Simulation summary

Within PET-OMat-S (machine-learned potential), Cs2LiInCl4 (space group P4mm) is found to have a lowest Γ-point phonon frequency excluding acoustic modes (imaginary reported as negative) of -31.02 cm^-1. Experimentally, unstrained Al1 O3 Y1 (P63/mmc) has a volume of 12.34 Å³/atom (diffraction). Within PBEsol, Al1 O3 Y1 (space group Imma) (+2% biaxial strain in the (001) plane) is found to have an atomic volume of 10 A^3/atom. Measurements on YCo2 (Fd-3m) find a = 7.216 Å (Laves phase, X-ray powder diffraction). cubic Laves phase YCo2 was studied in PBEsol, where its mass density equals 7.858 g cm⁻³, its mean nearest-neighbor separation equals 2.634 angstrom, its lattice constant a equals 7.044 angstrom and its average Y-site bond length (16 nearest neighbors) equals 2.953 angstrom. Within LAK, ordered GaP0.2As0.6Sb0.2 (space group Cm) is found to have an electron band mass of 0.08 m₀. As1 Nb3 P2 (space group C2) (-1.6% biaxial strain in the (001) plane) was studied in PBEsol, where its E_strained − E_unstrained equals 12.61 meV per atom and its average in-plane stress (tensile positive) equals -7.707 GPa. Within PBE, Co1 Mo3 (space group Immm) (on the lattice of WMo3) is found to have a total magnetic moment per atom of 0.4 μ_B/atom. Within PET-OMat-S (machine-learned potential), B4 Ga1 P5 (space group Cm) is found to have an atomic volume of 13 A^3/atom. In the lab, Fe1 Pd1 (CuAu type, P4/mmm) shows an ordered moment of 2.9 μB (for Fe, ordered state). Fe1 Pd1 (space group R-3m) was studied in vdW-DF-C09, where its DOS within ~0.2 eV of E_F equals 0.829 states/eV per atom, its average Fermi velocity equals 3.933 10⁵ m/s, its spin polarization P close to the Fermi level equals -67.83 % and its maximum local spin moment equals 2.881 μ_B.